{"formula": "defect chalcopyrite CdAl2Te4", "sg": "I-4", "xc": "N12", "cell volume per atom [Å³/atom]": 32.1}
{"formula": "MnWV4", "sg": "F-43m", "xc": "HSE06 hybrid DFT", "cell volume per atom [Å³/atom]": 14.0}
{"formula": "PdTa2S4Se2", "sg": "C2/m", "xc": "HSE06+D3(BJ)", "cell volume per atom [Å³/atom]": 18.9}
{"formula": "LaSbS2F2", "sg": "Pmn21", "case": "+2.25% biaxial strain in the (001) plane", "xc": "r2SCAN meta-GGA", "cell volume per atom [Å³/atom]": 20.2}
{"formula": "TaWNb2C4", "sg": "P3m1", "xc": "SOGGA", "cell volume per atom [Å³/atom]": 11.0}
{"formula": "Cs2GeP2", "sg": "Ibam", "case": "-3.6% biaxial strain in the (100) plane", "xc": "PET-MAD-S 1.6 (machine-learned potential)", "cell volume per atom [Å³/atom]": 32.9}
{"formula": "Bi2S2Te", "sg": "C2/m", "xc": "HSE06+D3(BJ)", "cell volume per atom [Å³/atom]": 27.2}
{"formula": "orthorhombic MgGeN2", "sg": "Pna21", "xc": "DFT (PBEsol)", "cell volume per atom [Å³/atom]": 11.8}
{"formula": "CaLa2Zn3", "sg": "P4/mmm", "xc": "DFT (PBEsol)", "cell volume per atom [Å³/atom]": 24.8}
{"formula": "RbTlCu2I4", "sg": "I222", "xc": "HSE06 hybrid DFT", "cell volume per atom [Å³/atom]": 42.0}
{"formula": "GeSi7", "sg": "Cmm2", "xc": "PET-OMAD-S (machine-learned potential)", "cell volume per atom [Å³/atom]": 21.4}
{"formula": "InCuSnS3", "sg": "P21/m", "xc": "HSE06 hybrid DFT", "cell volume per atom [Å³/atom]": 21.0}
{"formula": "FrYO2", "sg": "P63/mmc", "xc": "HSE06 hybrid DFT", "cell volume per atom [Å³/atom]": 19.1}
{"formula": "Sc4Ir2Au", "sg": "R-3m", "xc": "HISS", "cell volume per atom [Å³/atom]": 19.1}
{"formula": "Si3GeS6Se2", "sg": "P1", "xc": "rVV10", "remark": "doubtful: it relaxed to a cell whose proportions differ from the given one's by over 8%", "cell volume per atom [Å³/atom]": 25.8}
{"formula": "Cs2BaCd2O4", "sg": "C2/m", "xc": "HSE06 hybrid DFT", "cell volume per atom [Å³/atom]": 22.8}
{"formula": "CdIr2Sn2", "sg": "P-3m1", "xc": "MACE-MPA-0 (machine-learned potential)", "cell volume per atom [Å³/atom]": 19.9}
{"formula": "SrNiP", "sg": "P-6m2", "xc": "HSE06 hybrid DFT", "cell volume per atom [Å³/atom]": 19.8}
{"formula": "Ti2MoNi", "sg": "P4/mmm", "xc": "WC", "cell volume per atom [Å³/atom]": 14.3}
{"formula": "PtNiCuAl3", "sg": "P3m1", "case": "[1-100] axis strained uniaxially by -2.4%", "xc": "MACE-MPA-0 (machine-learned potential)", "cell volume per atom [Å³/atom]": 13.2}
{"formula": "NiSi2 (nickel disilicide)", "sg": "Cmce", "xc": "TM", "cell volume per atom [Å³/atom]": 12.5, "lab value": "NiSi2 (Fm-3m): volume 13.17 Å³/atom (diffraction)"}
{"formula": "Rb6OTe2", "sg": "P-3m1", "xc": "DFT (PBEsol)", "cell volume per atom [Å³/atom]": 36.0}
{"formula": "BeZn2Se3", "sg": "Imm2", "xc": "r2SCAN+D3(BJ)-ATM", "cell volume per atom [Å³/atom]": 20.5}
{"formula": "Ba2SrZnS4", "sg": "P2/m", "xc": "MACE-MPA-0 (machine-learned potential)", "cell volume per atom [Å³/atom]": 28.1}
{"formula": "CsMgBr3 (caesium magnesium bromide)", "sg": "P63/mmc", "xc": "DFT-LDA", "cell volume per atom [Å³/atom]": 29.0}
{"formula": "hexagonal tantalum diboride", "xc": "BEEF-vdW", "cell volume per atom [Å³/atom]": 9.2, "lab value": "volume 8.98 Å³/atom (diffraction)"}
{"formula": "Ti3RePd2", "sg": "P4/mmm", "xc": "DFT (PBEsol)", "cell volume per atom [Å³/atom]": 15.1}
{"formula": "Mo4S5Se3", "sg": "Cm", "xc": "r2SCAN+D3(BJ)", "cell volume per atom [Å³/atom]": 18.9}
{"formula": "Rb2InLuS4", "sg": "P2/m", "xc": "optPBE-vdW", "cell volume per atom [Å³/atom]": 26.5}
{"formula": "Ge5SnS5Te", "sg": "P3m1", "xc": "r2SCAN meta-GGA", "remark": "doubtful: it relaxed to a cell whose proportions differ from the given one's by over 8%", "cell volume per atom [Å³/atom]": 25.8}
{"formula": "InGa5P6", "sg": "Pmm2", "xc": "DFT (PBEsol)", "cell volume per atom [Å³/atom]": 20.9}
{"formula": "PdSnSb2", "sg": "Cmmm", "xc": "PET-MAD-S 1.6 (machine-learned potential)", "cell volume per atom [Å³/atom]": 24.8}